HSE06 predicts that Ca₂RuZn₃ (R-3m) has a calculated bandgap energy of 0.00 eV. r2SCAN gives Au₂PSe₄ (I-42m) (using the Cu₂PSe₄ cell parameters) a calculated bandgap energy of 0.00 eV. HSE06 gives Si6CSn2Ge3 (C2) a calculated bandgap energy of 0.42 eV. HSE06 predicts that BaMoO₄ (Cmcm) (using the SrMoO₄ cell parameters) has a calculated bandgap energy of 5.33 eV. In experiments on unstrained BaMoO4 (scheelite, I41/a), the optical gap is 4.47 eV (powder, ball-milled 30 min at 850 rpm, crystallite size 27 nm, UV-Vis absorption). r2SCAN gives Ga₅Al₂As₄Sb₃ (R3m) a calculated bandgap energy of 0.00 eV. HSE06 gives EuGe2-type BaSi₂ (-0.75% (0001) biaxial strain) a calculated bandgap energy of 0.00 eV. Experimentally, unstrained BaSi2 (orthorhombic) has a band gap of 1.3 eV (polycrystal, resistivity vs temperature). HSE06 predicts that La4Pt2Si5Ge (Fmm2) has a calculated bandgap energy of 0.00 eV. optB88-vdW gives FrAu2CuSe2 (C2/m) (-1% uniaxial strain along [010]) a calculated bandgap energy of 1.33 eV. PBEsol gives AlGaSb₂O₈ (P2) (-0.5% (001) biaxial strain) a calculated bandgap energy of 1.82 eV. HSE06 gives Y₂GaSi (Pm) a calculated bandgap energy of 0.00 eV. r²SCAN+D3(BJ) predicts that Au3PO4 (P-3m1) has a calculated bandgap energy of 0.00 eV. HSE06 predicts that CdHgMg₄S₆ (P3m1) has a calculated bandgap energy of 2.13 eV. HSE06 gives Ir (Cmcm) a calculated bandgap energy of 0.00 eV. When Ir (fcc, Fm-3m) is measured, the band gap is 0 eV (a metal, no gap). WC gives Sr₂AgSb (R-3m) (remark: doubtful: the gap is so narrow that the bands may be crossed or inverted) a calculated bandgap energy of 0.11 eV. LDA gives HfNi₄ (I4/m) (using the TaNi₄ cell parameters) a calculated bandgap energy of 0.00 eV. SCAN predicts that Cs₂AgCl₇ (I4/mmm) (+2.4% [001] uniaxial strain) has a calculated bandgap energy of 1.17 eV. HSE03+SOC gives MoNi2Al3 (P4/mmm) a calculated bandgap energy of 0.00 eV. HSE12 gives ScPdIn (Cmcm) a calculated bandgap energy of 0.00 eV. EV93 predicts that GeO₂ (I4/m) has a calculated bandgap energy of 3.45 eV. In the lab, GeO2 (rutile, P42/mnm) shows a band gap of 4.68 eV. rMS-RPBEl predicts that MgZn₃Se₃Te (Pmm2) has a calculated bandgap energy of 1.48 eV. WC gives BaPdSiGe₂ (Fmm2) a calculated bandgap energy of 0.00 eV. HSE06 predicts that GaAl₂N₂P (P3m1) (-0.75% [11-20] uniaxial strain) has a calculated bandgap energy of 0.00 eV. evGW@r²SCAN predicts that TiZr₂S₃Se₃ (P3m1) has a calculated bandgap energy of 1.13 eV. AM05 predicts that Ga₂AlBN₄ (P-42m) (shear strain of +0.75% between the [100] and [001] directions) has a calculated bandgap energy of 3.01 eV. HSE06 predicts that Te (R-3) has a calculated bandgap energy of 1.47 eV. Measurements on Te (P3121) find a band gap of 0.35 eV (300 K). r²SCAN+rVV10 gives stannite-type Cu₂CdSnTe₄ a calculated bandgap energy of 0.19 eV. HSEsol predicts that CaZn3SeTe3 (R3m) (+0.8% biaxial strain in the (0001) plane) has a calculated bandgap energy of 2.06 eV. r²SCAN+D3(BJ) gives Ca2P (R-3m) a calculated bandgap energy of 0.00 eV. HSE06 gives YCoGa₅ (P4/mmm) a calculated bandgap energy of 0.00 eV. In the lab, YCoGa5 (P4/mmm) shows a band gap of 0 eV (a metal, no gap). DD-r²SCANH predicts that CdHgZn₂Se₄ (P-42m) (shear strain of +3% between the [110] and [001] directions) has a calculated bandgap energy of 1.49 eV. DD-r²SCANH gives cubic CaHfF₆ a calculated bandgap energy of 13.70 eV. HSE06 predicts that ScHfZnSn (P4mm) has a calculated bandgap energy of 0.00 eV.